Calculated properties

1. beta-tridymite silica (space group P6_3/mmc), at a pressure of 4 GPa: PBE+D3(BJ) volume 17 Å³/atom; vs experiment: SiO2 (P63/mmc) at ambient pressure: volume 15.23 Å³/atom (diffraction)
2. Sc2B3As5 (space group Fmm2), at a pressure of 0.5 GPa: DFT-PBE density of states within about 0.2 eV of the Fermi level 0.355 states/eV per atom
3. beta-molybdenum diboride: DFT-r2SCAN density of states within about 0.2 eV of the Fermi level 0.291 states/eV per atom
4. LiCu2 (space group P6/mmm): DFT-PBEsol volume 12 Å³/atom
5. AlB3N3P (space group Pmm2), at a pressure of 4.5 GPa: PET-OMat-S+D3(BJ) (machine-learned potential) volume 10 Å³/atom
6. KTaO3 (space group Pm-3m), -3% biaxial strain in the (001) plane: PET-OMat-S (machine-learned potential) energy relative to the unstrained cell 37.25 meV/atom, mean in-plane stress, positive in tension -16.40 GPa
7. tin monoxide, two-dimensional crystal, ε = +3% along the shortest lattice translation, zero transverse strain: DFT-r2SCAN uniaxial stress, positive in tension 1.237 N/m
8. NbWHf2O8 (space group Immm): DFT-PBE (remark: doubtful: it includes the strain energy of another functional's geometry) energy of formation -2.7 eV/atom
9. Ca2NbSnO6 (space group Pmm2): SevenNet-l3i5 (machine-learned potential) energy of formation -2.4 eV/atom
10. B4N2PAs (space group Imm2): PBE+D3(BJ) lowest optical phonon at the zone centre (negative if imaginary) -282.3 cm⁻¹
11. Ca2TiMnO6 (space group P4/mmm): SevenNet-l3i5 (machine-learned potential) (remark: not the ground state) lowest optical phonon at the zone centre (negative if imaginary) -107.5 cm⁻¹
12. GeSi5 (space group P3m1): GFN1-xTB (tight binding) calculated smallest direct gap 1.042 eV
13. GaAl2N3 (space group Pm), uniaxial [010] strain of +1%: DFT (LDA) hole mass (harmonic mean over directions) 0.612 m_e
14. strontium hydride chloride (space group P6_3/mmc): RPBE energy of formation -1.4 eV/atom
15. RuCo3NiSi10 (space group Imm2), +1% biaxial strain in the (001) plane: DFT-r2SCAN density of states within about 0.4 eV of the Fermi level 0.339 states/eV per atom, energy relative to the unstrained cell 2.233 meV/atom, mean in-plane stress, positive in tension 2.692 GPa
16. Cd3MgZn2O6 (space group P31m): DFT-PBEsol (remark: doubtful: the gap is so narrow that the bands may be inverted) mean electron mass 0.09 m_e
17. anti-CdCl2-type Cs2O (space group R-3m), -2.25% biaxial strain in the (0001) plane, other dimensions held: DFT-r2SCAN lowest optical phonon at the zone centre (negative if imaginary) 53.23 cm⁻¹
18. KLaZr2O6 (space group I-42m), (001) in-plane biaxial strain of -1.2%: DFT-PBEsol volume 13 Å³/atom
19. CuSnO2, two-dimensional crystal: DFT-PBE lattice constant a 3.844 Å, mean distance to the nearest neighbour 2.031 Å, height between the outermost atoms 1.541 Å
20. cubic aluminum nitride (space group F-43m): PW91 calculated band gap 3.3 eV; vs experiment: band gap 5.4 eV (zincblende, 0 K)
21. GaAlNSb (space group P3m1): DFT-r2SCAN volume 19 Å³/atom
22. beta-germanium nitride (space group P6_3/m), (0001) in-plane biaxial strain of +1%: PBE0@PBE calculated smallest direct gap 3.757 eV
23. ordered Ge1.5Si1.5N4 (space group P-6), (0001) in-plane biaxial strain of -1.5%: PBE+D3 hole mass (harmonic mean over directions) 1.272 m_e
24. lanthanum ferrite (space group Pm-3m): DFT-PBE volume 12 Å³/atom; vs experiment: LaFeO3 (Pnma): volume 12.10 Å³/atom (50 K, diffraction)